{"formula": "GaFe5Ge2", "sg": "I4/mmm", "xc": "PBEsol+DMFT at 600 K with a fixed double counting, paramagnetic", "DMFT-calculated electronic gap of the paramagnet [eV]": 0.0, "largest single-axis instantaneous local moment from dynamical mean-field theory [Bohr magnetons]": 2.36, "DMFT local moment m_loc on long timescales [Bohr magnetons]": 1.87}
{"formula": "RhNi", "sg": "P4/mmm", "xc": "r2SCAN meta-GGA", "bulk elastic modulus [GPa]": 229}
{"formula": "DyNiAl2", "sg": "Cmcm", "xc": "r2SCAN meta-GGA", "ΔE_f [eV/atom]": -0.7}
{"formula": "Ruddlesden-Popper ZrSr2O4", "xc": "HSE06 hybrid DFT", "calculated lowest direct bandgap [eV]": 4.95}
{"formula": "Ta2Si", "sg": "I4/mcm", "case": "no spin", "xc": "r2SCAN meta-GGA", "D_calc [g/cc]": 13.49, "cohesive energy per atom [eV/atom]": 7.47, "D(E_F) [per eV per atom]": 0.475, "experiment": "Ta2Si (C16, I4/mcm): density = 13.5 g/cm³ (calculated from lattice constants)"}
{"formula": "Mg5Te4Se", "sg": "I4/mmm", "xc": "r2SCAN meta-GGA", "ΔE_f [eV/atom]": -1.1}
{"formula": "FeGa2Al6", "sg": "P-62m", "xc": "r2SCAN meta-GGA", "magnetization M [Bohr magnetons per atom]": 0.0}
{"formula": "alpha-ZrSi", "sg": "Pnma", "xc": "derived from r2SCAN and from the RPA on formation and cohesion (on r2SCAN's orbitals)", "heat released on formation per unit volume in the random phase approximation [kJ/cm³]": 8.42}
{"formula": "GaCrF6", "sg": "R-3", "xc": "r2SCAN+U", "magnetization M [Bohr magnetons per atom]": 0.4}
{"formula": "chalcopyrite BeGeAs2", "xc": "r2SCAN+rVV10", "ΔE_f [eV/atom]": -0.2}
{"formula": "chalcopyrite silver aluminum telluride", "xc": "r2SCAN+rVV10", "rigidity modulus [GPa]": 17, "Young's modulus (Y) [GPa]": 46}
{"formula": "Ni2Sr3H9", "sg": "I4/mmm", "xc": "r2SCAN meta-GGA", "bulk elastic modulus [GPa]": 62}
{"formula": "K2NaO4", "sg": "Ibam", "xc": "r2SCAN meta-GGA", "volume [A^3/atom]": 15}
{"formula": "calcium metasilicate-walstromite", "xc": "HSE06 hybrid DFT", "calculated bandgap [eV]": 6.7}
{"formula": "MnHfGe", "sg": "P-62m", "xc": "r2SCAN meta-GGA", "magnetization M [Bohr magnetons per atom]": 0.9}
{"formula": "Al2Ca3Ge3O12 garnet", "xc": "r2SCAN meta-GGA", "magnetization M [Bohr magnetons per atom]": 0.0}
{"formula": "In2Sr3O5F2 (001)", "sg": "I4/mmm", "xc": "r2SCAN meta-GGA", "surface energy [J m-2]": 0.6}
{"formula": "Y2IrCu", "sg": "P21/m", "xc": "r2SCAN meta-GGA", "rigidity modulus [GPa]": 27, "Young's modulus (Y) [GPa]": 73}
{"formula": "GaNb4C2", "sg": "P63/mmc", "xc": "r2SCAN meta-GGA", "ΔE_f [eV/atom]": -0.6}
{"formula": "Al6C3N2 (0001)", "sg": "R-3m", "xc": "r2SCAN meta-GGA", "surface energy [J m-2]": 1.2}
{"formula": "SnGe3Te4 (100)", "sg": "Pm-3m", "xc": "r2SCAN+rVV10", "surface energy [J m-2]": 0.3}
{"formula": "IrY3O6 (21-31)", "sg": "R-3", "xc": "r2SCAN meta-GGA", "remark": "may be polar", "surface energy [J m-2]": 1.4}
{"formula": "ThCr2Si2-type Co2LaSi2", "xc": "r2SCAN meta-GGA", "volume [A^3/atom]": 16, "experiment": "volume = 16.27 Å³/atom (diffraction)"}
{"formula": "Ga2Ag4Ca", "sg": "I4/mmm", "xc": "r2SCAN meta-GGA", "rigidity modulus [GPa]": 20, "Young's modulus (Y) [GPa]": 56}